DFT results

| Crystal | Space group | System | Method | Remark | Result | observed |
|---|---|---|---|---|---|---|
| HfZrS2Se2 | - | atomically thin sheet, -1.5% biaxial strain in its plane | PBE0@PBE | - | theoretical direct band gap 2.124 eV | - |
| lanthanum scandium aluminum oxide (La2ScAlO6) | C2/m, #12 | -1.5% biaxial strain in the (100) plane | r2SCAN | - | largest La–ligand distance in the first coordination shell 2.525 angstrom; out-of-plane strain ε_⊥ for the (100) orientation 1.255 % | - |
| barium calcium fluoride (BaCa2F6) | P-3m1, #164 | +0.8% biaxial strain in the (0001) plane | PBEsol | - | cell parameter a 4.075 angstrom; length of lattice vector c 19.47 angstrom; ρ 3.932 g cm⁻³; mean distance to the closest neighbouring atom 2.368 angstrom; shortest F–X distance (X in the first shell) 2.274 angstrom; largest F–ligand distance in the first coordination shell 3.166 angstrom | - |
| In2Ga2SSe3 | - | atomically thin sheet, +1.2% biaxial strain in its plane | PW91 | doubtful | E_vac − E_CBM 4.68 eV | - |
| Zr2I3Br3 | Pm, #6 | at 1 GPa | LDA | - | average volume per atom 30.5 A^3/atom | - |
| magnesium cadmium oxide (MgCd3O4) | P3m1, #156 | - | PW91 | - | theoretical direct band gap 0.208 eV | - |
| NaNbSe2 | P63/mmc | - | PBEsol | - | ρ 5.696 g cm⁻³; mean distance to the closest neighbouring atom 2.684 angstrom; cell parameter a 3.518 angstrom; length of lattice vector c 14.89 angstrom; ⟨d⟩ from the Se site to its 7 NNs 2.833 angstrom | a = 3.476, c = 15.366 Å (diffraction) |
| Sc2GaAlO6 | P-6m2 | -3.6% biaxial strain in the (11-20) plane | PBEsol | - | out-of-plane strain ε_⊥ for the (11-20) orientation 3.934 % | - |
| BaSrP4O12 | P2/m, #10 | +1.5% shear strain between [100] and [010] | PBE | - | theoretical direct band gap 5.348 eV | - |
| silver indium gallium sulfide (Ag2InGaS4) | Ama2, #40 | - | MACE-MPA-0 (machine-learned potential) | - | formation energy per atom -0.40 eV/atom | - |
| gold manganese titanium oxide (AuMn2TiO4) | Pmmm, #47 | - | r2SCAN | - | magnetic moment per atom 1.17 μB per atom | - |
| intermetallic Ag5AuSn2 | Pmm2, #25 | - | PBEsol | - | DOS near E_F (about ±0.2 eV) 0.297 states/eV per atom | - |